DFT results

ZrCdGa2 (P4/mmm)
functional: SevenNet-l3i5 (machine-learned potential)
mean atomic volume: 18.6 Å³ per atom

CdSiP2 (I-42d)
functional: DFT-HSE06
computed bandgap energy: 2.03 eV
measured: band gap 2.2 eV

TaRu2Al (I-4m2)
functional: DFT (LDA)
mean atomic volume: 14.2 Å³ per atom

CaLa2O4 (Fd-3m)
functional: LDA (VWN)
computed bandgap energy: 3.74 eV

MgHg3S4 (P-43m)
functional: PET-MAD-S 1.6 (machine-learned potential)
remark: without LO-TO splitting
highest-frequency Γ mode without LO–TO splitting: 328 cm-1

Ta6Ni3Pt (Amm2)
functional: PET-OMat-S (machine-learned potential)
S-wave velocity of the polycrystalline material: 1.793 km/s
Debye temperature ΘD from the average sound velocity: 240.2 K

Rb2H2S (I4/mmm)
functional: DSH
computed bandgap energy: 5.36 eV

ZnPbF6 (R-3)
functional: SOGGA
mean atomic volume: 14.1 Å³ per atom
measured: volume 13.86 Å³/atom (diffraction)

Ba2Sb (Fm-3m)
functional: PET-OMAD-S (machine-learned potential)
remark: without LO-TO splitting
highest-frequency Γ mode without LO–TO splitting: 107 cm-1

Na4Sn2Se3STe2 (P1)
functional: DFT-PBEsol
computed bandgap energy: 1.55 eV

ordered MgSe0.5S0.5 (P-4m2), 1 + 1 superlattice
functional: MVS
computed bandgap energy: 3.95 eV

BaZn2Ni (R-3m)
functional: DFT-PBEsol
(ρλ)_avg over directions: 13.36 10⁻¹⁶ Ω m²
basal-plane ρλ: 10.67 10⁻¹⁶ Ω m²
(ρλ)_c: 27.05 10⁻¹⁶ Ω m²
Poisson's ratio (Voigt–Reuss–Hill average): 0.352
polycrystalline longitudinal sound velocity: 3.536 km/s
S-wave velocity of the polycrystalline material: 1.690 km/s

Sr2Cr3As2O2 (I-4m2), at 4 GPa
functional: DFT-r2SCAN
unit-cell parameter a: 4.020 Å
unit-cell parameter c: 17.94 Å
density: 5.876 g cm⁻³
average nearest-neighbor distance ⟨dNN⟩: 2.361 Å
shortest Cr–neighbor distance in the first coordination shell: 2.010 Å
distance from chromium to the furthest atom in its first coordination sphere: 2.519 Å

PtSeSO8 (Cm), +1.6% biaxial strain in the (010) plane
functional: HISS
computed direct band gap: 4.623 eV

Ti6GaSn2 (P-62m)
functional: DFT-r2SCAN
ρ(300 K): 55.8 μΩ cm

Ga4B2PSb5 (P3m1)
functional: DFT-HSE06
mean atomic volume: 23.6 Å³ per atom

YCr2Ga2C (P4/mmm)
functional: PET-OMat-S (machine-learned potential)
frequency of the lowest Γ-point optical mode (negative values denote imaginary frequencies): 125.3 cm-1

Tl2SnSTe2 (P3m1)
functional: rev-vdW-DF2
remark: without LO-TO splitting
highest-frequency Γ mode without LO–TO splitting: 152 cm-1

YSc4InN6 (Pmmm)
functional: DFT-HSE06
computed bandgap energy: 1.41 eV

ZrSc2Pt3Pd3In3 (Imm2)
functional: DFT-PBEsol
mean atomic volume: 17.3 Å³ per atom

PbHg2MgTe2S2 (C2)
functional: DFT-r2SCAN
remark: doubtful: the cell and its end members may not have kept one structure
excess enthalpy over a mechanical mixture of I-4 PbHg2MgTe4 and I-4 PbHg2MgS4: 1.911 meV per atom

Lu2PbBr2 (R-3m), on the lattice of Lu2PbCl2
functional: HSE06+D3(BJ)
computed bandgap energy: 0.00 eV

W2PtRu (Amm2)
functional: DFT-r2SCAN
ΔEf: -0.01 eV per atom

ordered Si0.1Ge0.9 (I-4m2), -0.8% uniaxial strain along [110]
functional: DFT-PBEsol
frequency of the lowest Γ-point optical mode (negative values denote imaginary frequencies): 60.92 cm-1